tetragonal Ti₂Nb₂MoNi (P4mm, tetragonal), +1.5% biaxial strain in the (110) plane by r²SCAN → volume 16.0 Å³/atom
monoclinic Ta₃Pt₂Ni (P2₁/m, monoclinic) by HSE06 → volume 16.2 Å³/atom
tetragonal KHg₄Bi₃ (P4/mmm, tetragonal), -3% biaxial strain in the (001) plane by PET-OMat-S (machine-learned potential) → volume 33.8 Å³/atom
monoclinic C₁₀H₄Br₄N₂ (Cc, monoclinic), at 6 GPa by rVV10 (remark: doubtful: the cell isn't fully relaxed) → volume 12.1 Å³/atom [measured: C10H4Br4N2 (Cc) at ambient pressure: volume = 15.21 Å³/atom (110 K, diffraction)]
triclinic Ag₂ZnBr₂I₂ (P1, triclinic) by r²SCAN → volume 32.9 Å³/atom
tetragonal Sr₂Mn₂OSe₂F₂ (I4/mmm, tetragonal), spins alternating (101) planes by PBEsol → volume 17.2 Å³/atom
tetragonal Sc₃Ir₂Zn (P4/mmm, tetragonal) by PBEsol → volume 16.8 Å³/atom
trigonal In₃Ga₄BSb₈ (P3m1, trigonal), -2.4% uniaxial strain along [11-20] by r²SCAN → volume 29.5 Å³/atom
orthorhombic InYS₂ (Cmme, orthorhombic) by PET-MAD-S 1.6 (machine-learned potential) → volume 22.9 Å³/atom
PbSnO3 (Fd-3m) by r2SCAN+rVV10 → volume 14.9 Å³/atom [measured: volume = 15.39 Å³/atom (diffraction)]
rhombohedral Ti₂Co₃Ga (R-3m, rhombohedral) by r²SCAN → volume 12.6 Å³/atom
orthorhombic PbHg₄SeTe₄ (Imm2, orthorhombic) by r2SCAN+rVV10 → volume 35.7 Å³/atom
trigonal Sr₃CdSb₂O₉ (P-3m1, trigonal) by PET-OMat-S (machine-learned potential) → volume 14.3 Å³/atom
orthorhombic TiBrI₂ (Ama2, orthorhombic), +3% uniaxial strain along [010] by r2SCAN+D3(BJ) → volume 35.1 Å³/atom
monoclinic Ag₂ZnSnS₃Te (Cm, monoclinic), Cm order with 100% unlike pairs by PBEsol → volume 24.1 Å³/atom
rhombohedral BaB₂HfO₆ (R-3, rhombohedral) by rSCAN → volume 12.8 Å³/atom [measured: BaB2HfO6 (R3c): volume = 13.00 Å³/atom (295 K, diffraction)]